Simulation summary

- vacancy-ordered double perovskite cesium hexabromotellurate(IV): CHGNet 0.3.0 (machine-learned potential) bulk modulus 7 GPa; vs measured: bulk modulus 14 GPa (powder, synchrotron X-ray diffraction to 10.3 GPa in neon)
- PbI2 (Pnma): r2SCAN bulk modulus 11 GPa; vs measured: PbI2 (CdI2 type, P-3m1): bulk modulus 15.44 GPa (298 K, adiabatic, Hill average of single-crystal elastic constants, Brillouin scattering)
- cubic CoIrScSi (F-43m): PBEsol bulk modulus 206 GPa
- Nb4AlGeC2 (P-6m2): HSE06 bulk modulus 201 GPa
- orthorhombic IrRh₅TaW (Amm2): r2SCAN bulk modulus 311 GPa
- monoclinic Ga₅Te₆ (C2/m): r2SCAN bulk modulus 48 GPa
- tetragonal Ni₄Ti₅W (P4/mmm): MACE-MPA-0 (machine-learned potential) bulk modulus 144 GPa
- rhombohedral Al₄SSeTe₂ (R3m): PET-OMAD-S+D3(BJ) (machine-learned potential) bulk modulus 36 GPa
- monoclinic C₃La₂Nb₂ (C2/m): PET-OMat-S (machine-learned potential) bulk modulus 111 GPa
- Zr2Sn (P63/mmc), on the lattice of Ti2Sn: HSE06 bulk modulus 241 GPa
- Pd6Mg2B (Fm-3m): MACE-MPA-0 (machine-learned potential) bulk modulus 128 GPa
- tetragonal Al₃Au₄La (P4/mmm), lattice parameters set to LaAu₄Ga₃ values: r2SCAN bulk modulus 100 GPa
- cubic CaO₆PRaSc (F-43m): PET-MAD-S 1.6 (machine-learned potential) bulk modulus 178 GPa
- rhombohedral Ag₂AlCuSc₄ (R-3m): PBEsol bulk modulus 91 GPa
- Co3AlCu2 (Amm2): EAM (force field) bulk modulus 101 GPa
- tetragonal Co₂FeNPt (P4/mmm): SevenNet-0 (machine-learned potential) bulk modulus 189 GPa